{"formula": "high-temperature V₃O₅", "xc": "DFT (r2SCAN)", "unit-cell parameter a [angstrom]": 10.05, "b [angstrom]": 4.981, "c [angstrom]": 7.015, "ρ_calc [g cm⁻³]": 4.758, "avg. NN distance rNN [angstrom]": 1.904, "angle between the a and c axes of the conventional cell [deg]": 112.2, "expt.": "V3O5 (Magnéli phase, P2/c): density 4.76 g/cm³"}
{"formula": "CsMgIrCl₆", "sg": "No. 149", "xc": "DFT (PBEsol)", "unit-cell parameter a [angstrom]": 6.257, "c [angstrom]": 7.802, "ρ_calc [g cm⁻³]": 3.529, "avg. NN distance rNN [angstrom]": 2.477}
{"formula": "LiHg2InSe2S2", "sg": "P-4", "case": "+1% biaxial strain in the (001) plane", "xc": "DFT (r2SCAN)", "unit-cell parameter a [angstrom]": 5.974, "c [angstrom]": 11.72, "ρ_calc [g cm⁻³]": 5.916, "avg. NN distance rNN [angstrom]": 2.516, "shortest bond length from In to its first coordination sphere [angstrom]": 2.494, "longest In bond length in the first coordination shell [angstrom]": 2.594}
{"formula": "C₂₂H₁₈O₂", "sg": "No. 2", "case": "at 1 GPa", "xc": "rVV10", "unit-cell parameter a [angstrom]": 7.955, "b [angstrom]": 9.235, "c [angstrom]": 10.21, "ρ_calc [g cm⁻³]": 1.470, "avg. NN distance rNN [angstrom]": 1.147, "shortest bond length from C to its first coordination sphere [angstrom]": 1.085, "expt.": "C22H18O2 (P-1): a = 8.128, b = 9.465, c = 10.758 Å (single crystal, 100 K, single-crystal X-ray diffraction, on the paper's own axes)"}
{"formula": "ZrAu3", "sg": "Pmmn", "xc": "DFT (r2SCAN)", "unit-cell parameter a [angstrom]": 4.841, "b [angstrom]": 6.139, "c [angstrom]": 4.916, "ρ_calc [g cm⁻³]": 15.51, "avg. NN distance rNN [angstrom]": 2.873, "shortest bond length from Au to its first coordination sphere [angstrom]": 2.867, "expt.": "a = 4.802 Å (polycrystal, X-ray Rietveld refinement, on the paper's own axes)"}
{"formula": "3R-CuAlO₂", "case": "+3% uniaxial strain along [1-100]", "xc": "hybrid DFT (HSE06)", "remark": "doubtful: the result may have an error that comes from the set-up or the analysis", "unit-cell parameter a [angstrom]": 2.913, "c [angstrom]": 16.91, "ρ_calc [g cm⁻³]": 4.998, "avg. NN distance rNN [angstrom]": 1.876, "shortest bond length from O to its first coordination sphere [angstrom]": 1.865, "mean ε_trans [%]": -0.358, "expt.": "unstrained CuAlO2 (delafossite, R-3m): a = 2.86 Å (X-ray diffraction); unstrained CuAlO2 (rhombohedral, R-3m): density 5.104 g/cm³ (X-ray)"}
{"formula": "Co₃RuNi₄Si₄", "sg": "No. 2", "case": "+1% biaxial strain in the (100) plane", "xc": "DFT (r2SCAN)", "unit-cell parameter a [angstrom]": 6.269, "b [angstrom]": 6.348, "c [angstrom]": 7.950, "ρ_calc [g cm⁻³]": 7.858, "avg. NN distance rNN [angstrom]": 2.285, "shortest bond length from Si to its first coordination sphere [angstrom]": 2.237}
{"formula": "In₃GaP₄", "sg": "No. 166", "case": "at 6 GPa", "xc": "DFT (r2SCAN)", "unit-cell parameter a [angstrom]": 3.744, "c [angstrom]": 36.76, "ρ_calc [g cm⁻³]": 6.007, "avg. NN distance rNN [angstrom]": 2.630, "shortest bond length from Ga to its first coordination sphere [angstrom]": 2.552, "longest Ga bond length in the first coordination shell [angstrom]": 2.552}
{"formula": "InAl₄As₄Sb", "sg": "No. 119", "case": "at 2 GPa", "xc": "DFT (r2SCAN)", "unit-cell parameter a [angstrom]": 4.106, "c [angstrom]": 29.04, "ρ_calc [g cm⁻³]": 4.370, "avg. NN distance rNN [angstrom]": 2.486, "shortest bond length from In to its first coordination sphere [angstrom]": 2.598, "longest In bond length in the first coordination shell [angstrom]": 2.598}
{"formula": "CsRb₃Cu₂Sn₂", "sg": "No. 6", "case": "+1% biaxial strain in the (010) plane", "xc": "DFT (PBEsol)", "unit-cell parameter a [angstrom]": 6.269, "b [angstrom]": 6.688, "c [angstrom]": 8.047, "ρ_calc [g cm⁻³]": 4.027, "avg. NN distance rNN [angstrom]": 3.081, "shortest bond length from Sn to its first coordination sphere [angstrom]": 2.487}
{"formula": "PdCo₂RhO₆", "sg": "No. 146", "case": "R3 order with 100% unlike pairs", "xc": "DFT (PBEsol)", "unit-cell parameter a [angstrom]": 4.964, "c [angstrom]": 13.42, "ρ_calc [g cm⁻³]": 7.363, "avg. NN distance rNN [angstrom]": 1.915}
{"formula": "Sr₂TeSe₂", "sg": "No. 139", "case": "at 4 GPa", "xc": "hybrid DFT (HSE06)", "unit-cell parameter a [angstrom]": 4.196, "c [angstrom]": 16.04, "ρ_calc [g cm⁻³]": 5.420, "avg. NN distance rNN [angstrom]": 2.887, "shortest bond length from Te to its first coordination sphere [angstrom]": 2.783, "longest Te bond length in the first coordination shell [angstrom]": 2.783}
{"formula": "Te₇O₆F₃₀", "sg": "No. 148", "xc": "r2SCAN+rVV10", "unit-cell parameter a [angstrom]": 8.507, "c [angstrom]": 27.10, "ρ_calc [g cm⁻³]": 4.573, "avg. NN distance rNN [angstrom]": 1.849}
{"formula": "A15 Cr3Rh", "sg": "Pm-3n", "xc": "DFT (r2SCAN)", "unit-cell parameter a [angstrom]": 4.593, "ρ_calc [g cm⁻³]": 8.873, "avg. NN distance rNN [angstrom]": 2.364, "shortest bond length from Rh to its first coordination sphere [angstrom]": 2.568, "longest Rh bond length in the first coordination shell [angstrom]": 2.568, "expt.": "a = 4.674 Å (A15, annealed at 1020 C for 450 h)"}
{"formula": "Co₅Al", "sg": "No. 189", "xc": "DFT (PBEsol)", "unit-cell parameter a [angstrom]": 4.294, "c [angstrom]": 4.021, "ρ_calc [g cm⁻³]": 8.319, "avg. NN distance rNN [angstrom]": 2.460, "shortest bond length from Al to its first coordination sphere [angstrom]": 2.479, "longest Al bond length in the first coordination shell [angstrom]": 2.485}
{"formula": "BaNa2GeSSe3", "sg": "Cm", "xc": "hybrid DFT (HSE06)", "unit-cell parameter a [angstrom]": 8.045, "b [angstrom]": 10.83, "c [angstrom]": 6.409, "ρ_calc [g cm⁻³]": 3.982, "avg. NN distance rNN [angstrom]": 2.527}
{"formula": "Ru₉Co", "sg": "No. 187", "xc": "DFT (PBEsol)", "unit-cell parameter a [angstrom]": 2.680, "c [angstrom]": 20.98, "ρ_calc [g cm⁻³]": 12.32, "avg. NN distance rNN [angstrom]": 2.597}
{"formula": "Ti₂Ta₂Nb₂C₃", "sg": "No. 12", "xc": "DFT (r2SCAN)", "unit-cell parameter a [angstrom]": 10.90, "b [angstrom]": 3.130, "c [angstrom]": 7.517, "ρ_calc [g cm⁻³]": 9.153, "avg. NN distance rNN [angstrom]": 2.146, "angle between the a and c axes of the conventional cell [deg]": 106.1}
{"formula": "Al₆MoO₁₂", "sg": "No. 148", "xc": "hybrid DFT (HSE06)", "unit-cell parameter a [angstrom]": 8.574, "c [angstrom]": 8.027, "ρ_calc [g cm⁻³]": 4.385, "avg. NN distance rNN [angstrom]": 1.856}
{"formula": "La₂CuSn₆", "sg": "No. 38", "case": "+3% biaxial strain in the (001) plane", "xc": "DFT (r2SCAN)", "unit-cell parameter a [angstrom]": 4.687, "b [angstrom]": 4.630, "c [angstrom]": 23.44, "ρ_calc [g cm⁻³]": 6.878, "avg. NN distance rNN [angstrom]": 2.868, "shortest bond length from Cu to its first coordination sphere [angstrom]": 2.518}
{"formula": "MoIrCo₅Al", "sg": "No. 38", "xc": "DFT (r2SCAN)", "unit-cell parameter a [angstrom]": 4.100, "b [angstrom]": 5.104, "c [angstrom]": 8.888, "ρ_calc [g cm⁻³]": 10.89, "avg. NN distance rNN [angstrom]": 2.471, "shortest bond length from Mo to its first coordination sphere [angstrom]": 2.450}
{"formula": "Fe2P2O7", "sg": "C2/m", "case": "+0.5% uniaxial strain along [010]", "xc": "hybrid DFT (HSE06)", "unit-cell parameter a [angstrom]": 6.518, "b [angstrom]": 8.022, "c [angstrom]": 4.721, "ρ_calc [g cm⁻³]": 3.913, "avg. NN distance rNN [angstrom]": 1.614, "shortest bond length from O to its first coordination sphere [angstrom]": 1.516}
{"formula": "Sn₃Ge₃Se₅Te", "sg": "No. 99", "case": "+0.8% biaxial strain in the (001) plane", "xc": "hybrid DFT (HSE06)", "unit-cell parameter a [angstrom]": 4.203, "c [angstrom]": 17.92, "ρ_calc [g cm⁻³]": 5.752, "avg. NN distance rNN [angstrom]": 2.718, "shortest bond length from Te to its first coordination sphere [angstrom]": 2.817, "longest Te bond length in the first coordination shell [angstrom]": 3.277}
{"formula": "In₅Ga₃P₄As₄", "sg": "No. 8", "case": "+1% biaxial strain in the (010) plane", "xc": "hybrid DFT (HSE06)", "unit-cell parameter a [angstrom]": 13.73, "b [angstrom]": 8.143, "c [angstrom]": 9.968, "ρ_calc [g cm⁻³]": 4.959, "avg. NN distance rNN [angstrom]": 2.482, "shortest bond length from Ga to its first coordination sphere [angstrom]": 2.397}